DFT results

| Crystal | Space group | System | Functional | Remark | Result | lab value |
|---|---|---|---|---|---|---|
| InAl$_5$P$_2$As$_4$ | P3m1 | -1% biaxial strain in the (0001) plane | GFN1-xTB (tight binding) | - | volume 22.1 Å³/atom | - |
| InGaAl3Sb5 | R3m | -1.5% biaxial strain in the (0001) plane | r2SCAN | - | energy relative to the unstrained cell 5.138 meV/atom; mean in-plane stress, positive in tension -1.831 GPa | - |
| InSnTe$_2$ | P4/mmm | - | r2SCAN | - | formation energy -0.32 eV/atom | - |
| Ta$_3$Ti$_5$ | R32 | on the lattice of Ta3W5 | PBEsol | - | density of states within about 0.2 eV of the Fermi level 1.421 states/eV per atom | - |
| InBi | P4/nmm | +4.5% biaxial strain in the (100) plane | r2SCAN | - | volume 33.0 Å³/atom | unstrained InBi (P4/nmm): volume 29.88 Å³/atom (diffraction) |
| W$_2$CoIr | Pmma | - | r2SCAN | - | longest distance from Co to its first shell of neighbours 2.750 Å | - |
| VFeCoRh | Pmmm | - | r2SCAN | doubtful | magnetic moment 0.70 μB/atom | - |
| MgLa$_2$SiO$_6$ | R$\bar{3}$ | - | r2SCAN | doubtful: two programs disagree under PBEsol | shear modulus (Hill average) 91.91 GPa; Young's modulus (Hill average) 236.1 GPa; elastic constant C12 141.1 GPa; Poisson's ratio (Hill average) 0.284; longitudinal speed of sound in a polycrystal 6.898 km/s; transverse speed of sound in a polycrystal 3.786 km/s | - |
| Sc$_4$Ag$_4$Te$_7$Se | R3m | - | PET-OMAD-S (machine-learned potential) | - | formation energy -0.73 eV/atom | - |
| C6H6IP | P21/m | -2.4% uniaxial strain along [010] | optB88-vdW | - | computed band gap 2.37 eV | - |
| ordered Ge$_{0.5}$Si$_{0.5}$O$_2$ | Cmmm | on the lattice of SnSiO4 | QSGW | - | computed band gap 4.82 eV | - |
| VRh | P4/mmm | +2% uniaxial strain along [100] | HSE06 | - | volume 13.3 Å³/atom | unstrained VRh (P4/mmm): volume 13.58 Å³/atom (diffraction) |